formula, space group, case, expt., method, refractive index at 589 nm with excitons
cotunnite HfO2, "Pnma, #62", (001)-plane biaxial strain: +3%, unstrained HfO2 (phase not stated): refractive index 1.95 (infrared), HSE06+BSE, 2.358
B1 AlN, -, -, AlN (P63mc): refractive index 2.15 (infrared), HSE06+BSE, 2.363
monoclinic ZrO2, -, sheared by +1.5% between the [010] and [100] axes, "unstrained ZrO2 (monoclinic, P21/c): refractive index 2.13 (at 589 nm)", G0W0+BSE, 2.291
Pb2GeF8, C2/m, -, -, G0W0+BSE, 1.724
GaScN2, "P-3m1, #164", lattice parameters set to GaAlN2 values, -, HSE06+BSE, 2.597
CaZrO3, "R-3c, #167", -, "CaZrO3 (orthorhombic perovskite, Pnma): refractive index 2.06 (at 589 nm, greatest principal value)", HSE06+BSE, 2.108
CdHfO3, "R-3, #148", lattice parameters set to CaHfO3 values, -, HSE06+BSE, 2.192
YTaN2O, "P2_1/c, #14", -, -, HSE06+BSE, 3.095
Ge3Si3N8, R3, -1.5% uniaxial strain along [0001], -, G0W0+BSE, 2.168
Zn3P2O8, "P-1, #2", uniaxial strain ε = -0.75% along [010], -, G0W0+BSE, 1.760
LiZn2ScO4, "Aem2, #39", -, -, G0W0+BSE, 1.946
thortveitite-type In2Si2O7, -, uniaxial strain ε = +1.6% along [001], -, HSE06+BSE, 1.893
GdScO3, "P6_3/mmc, #194", -, "GdScO3 (Pnma): refractive index 2.17 (film, ellipsometry at 400 nm)", HSE06+BSE, 2.002
BaPbCl4, "P4/mmm, #123", -, -, G0W0+BSE, 1.972
Zn2PN3, Cmc21, "+2% biaxial strain in the (001) plane, other dimensions held", -, HSE06+BSE, 2.291
GeSe2, I-42d, -, "GeSe2 (phase not stated): refractive index 3.32 (at 589 nm, greatest principal value)", G0W0+BSE, 2.696